Computed values

compound  space group  system  observed  method  result
Bi₈Sn₂CuRh₉Zr₁₀  P4̄  temperature: 900, bands: hse06, carriers: electrons, doping: 19  -  AMSET without the carriers' screening of phonons (r2SCAN's bands fitted to HSE06's, with spin-orbit coupling)  AMSET-calculated electron mobility μe at 900 K 9 cm²/Vs; second-best-axis μn at 900 K computed with AMSET 3 cm²/Vs; relative contribution of polar optical phonons to electron scattering in the pure crystal at 900 K 97 %; Fröhlich scattering rate for electrons in the pristine material at 900 K 106.3 per ps; AMSET carrier mobility at an n-type doping level of 10¹⁹ cm⁻³ and T = 900 K 9 cm²/Vs; n-type electrical conductivity from AMSET at a carrier density of 10¹⁹ cm⁻³ and T = 900 K 14 S/cm
Co₃Mn  Fm3̄m  -  Co0.75Mn0.25 (alloy, Fm-3m): saturation moment per atom = 0.5 μB (magnetisation)  r2SCAN  net magnetic moment μ 2.27 Bohr magnetons per atom